First-principles data

With r2SCAN+D3(BJ), we obtain for ZnSeO4 (zinc selenate) (No. 88) (uniaxial [100] strain of -0.75%) a volume per atom of 11.5 Å³ per atom.

Calculations on bcc indium with HSE06 hybrid DFT yield a volume per atom of 27.0 Å³ per atom. In experiments on In (I4/mmm), the volume is 25.49 Å³/atom (diffraction).

Calculations on ordered Y2Hf0.5Zr1.5O7 (No. 166) with SevenNet-0+D3(BJ) (machine-learned potential) yield a volume per atom of 13.2 Å³ per atom.

Calculations on HfCo2NiSi5 (P3m1) (+0.8% uniaxial strain along [0001]) with GGA-PBEsol yield a volume per atom of 13.8 Å³ per atom.

With PET-OMat-S (machine-learned potential), we obtain for CuAg8 (No. 12) (under biaxial strain of +3% in the (100) plane) a volume per atom of 17.7 Å³ per atom.

With GGA-PBEsol, we obtain for HgS (mercury sulfide) (No. 221) a volume per atom of 19.5 Å³ per atom. Experiment gives HgS (F-43m) a volume of 25.05 Å³/atom (diffraction).

With rVV10, we obtain for C9H8BrNO (P-1) (at 4 GPa) a volume per atom of 8.6 Å³ per atom. As measured, C9H8BrNO (P-1) at ambient pressure has a volume of 10.67 Å³/atom (298 K, diffraction).

With MS1, we obtain for Nb3In (P63/mmc) a volume per atom of 18.7 Å³ per atom. In experiments on Nb3In (Pm-3n), the volume is 18.64 Å³/atom (diffraction).